compound & symmetry & method & remark & calculated band gap [eV] & lab value \\
\hline
Be2UZrN4 & No. 82 & r2SCAN meta-GGA & - & 0.1 & - \\
Mn3BiSb2 & No. 166 & r2SCAN meta-GGA & - & 0.0 & - \\
BeSO4·4H2O & P-4m2 & r2SCAN+rVV10 & - & 5.8 & - \\
MnCuGe & No. 62 & r2SCAN meta-GGA & - & 0.0 & - \\
Na2PtAs2 & P21/c & HSE06 hybrid DFT & - & 1.0 & - \\
Mg(ClO4)2 & P-3 & HSE06 hybrid DFT & - & 7.7 & - \\
Ba12Ho7AlO24 & No. 3 & HSE06 hybrid DFT & 4f levels left out & 4.7 & - \\
CuBS2 & No. 122 & an optimally tuned hybrid with spin-orbit coupling & - & 2.9 & band gap = 3.61 eV (powder, UV-Vis diffuse reflectance) \\
Rb2CuInCl6 & No. 225 & r2SCAN+rVV10 & - & 0.1 & - \\
Sr3MnO4 & No. 69 & r2SCAN+U & - & 2.1 & - \\
CsLi2BP2 & No. 139 & HSE06 hybrid DFT & - & 2.4 & - \\
CrVO3 & No. 148 & r2SCAN+U & - & 1.2 & - \\
Al2(CN2)3 & No. 12 & HSE06 hybrid DFT & - & 3.9 & - \\
TlTaF6 & R-3 & HSE06 hybrid DFT & - & 6.0 & - \\
YIr2B2 & No. 70 & r2SCAN meta-GGA & - & 0.0 & - \\
LiY2CuTe4 & No. 160 & HSE06 hybrid DFT & - & 1.2 & - \\
Li4Ti3O8 & No. 3 & HSE06 hybrid DFT & - & 3.8 & - \\
CdTeO3 & No. 62 & r2SCAN+rVV10 & - & 3.3 & CdTeO3 (phase not stated): band gap = 3.9 eV (direct) \\
LiInO2 & P41212 & r2SCAN meta-GGA & - & 2.2 & LiInO2 (tetragonal, I41/amd): band gap = 4.0 eV (powder, UV-vis diffuse reflectance) \\
Li2PtO2 & No. 71 & HSE06 hybrid DFT & - & 3.5 & - \\
NaBeN & No. 64 & HSE06 hybrid DFT & - & 2.5 & - \\
TaBO4 & No. 88 & PBE0 & - & 5.5 & - \\
CaO2 & No. 33 & r2SCAN meta-GGA & - & 4.2 & - \\
MnP2O5F2 & No. 5 & r2SCAN+U & - & 4.3 & - \\